compound	symmetry	theory	remark	result	experimental value
cubic CrAl	No. 221	r2SCAN	not the ground state	density 4.707 g/cm³; mean distance to the nearest neighbour 2.625 Å; lattice constant a 3.032 Å; mean distance from the Cr site to its 8 nearest neighbours 2.625 Å	-
NaScW2O8	P-3m1	HSE06	-	density 4.874 g/cm³; mean distance to the nearest neighbour 1.864 Å; lattice constant a 5.811 Å; lattice constant c 6.567 Å; mean distance from the Sc site to its 6 nearest neighbours 2.091 Å	NaScW2O8 (P2/c): density = 6.34 g/cm³ (single crystal)
trigonal ordered Hg0.5Cd0.5Se0.5Te0.5	No. 156	r2SCAN	-	density 6.660 g/cm³; mean distance to the nearest neighbour 2.737 Å; lattice constant a 4.506 Å; lattice constant c 14.74 Å; mean distance from the Cd site to its 4 nearest neighbours 2.780 Å	-
UAu2	P6/mmm	PBEsol	not the ground state	density 18.07 g/cm³; mean distance to the nearest neighbour 2.818 Å; lattice constant a 4.783 Å; lattice constant c 2.931 Å; mean distance from the Au site to its 11 nearest neighbours 2.991 Å	a = 4.756, c = 3.11 Å (diffraction)
HfNi2Al5	I4/mmm	r2SCAN	-	density 6.274 g/cm³; mean distance to the nearest neighbour 2.501 Å; lattice constant a 3.979 Å; lattice constant c 14.41 Å; mean distance from the Hf site to its 12 nearest neighbours 2.878 Å	-
orthorhombic AgTlS2	No. 38	r2SCAN	-	density 6.044 g/cm³; mean distance to the nearest neighbour 2.525 Å; lattice constant a 8.417 Å; lattice constant b 8.376 Å; lattice constant c 11.73 Å; mean distance from the Tl site to its first shell of neighbours 2.587 Å	-
orthorhombic MnFe4Pt3Co4	No. 47	r2SCAN	-	density 11.82 g/cm³; mean distance to the nearest neighbour 2.550 Å; lattice constant a 3.543 Å; lattice constant b 3.864 Å; lattice constant c 11.28 Å; mean distance from the Co site to its 12 nearest neighbours 2.625 Å	-
hexagonal TiWIr6	No. 187	r2SCAN	-	density 20.03 g/cm³; mean distance to the nearest neighbour 2.709 Å; lattice constant a 5.487 Å; lattice constant c 4.404 Å; mean distance from the W site to its 12 nearest neighbours 2.729 Å	-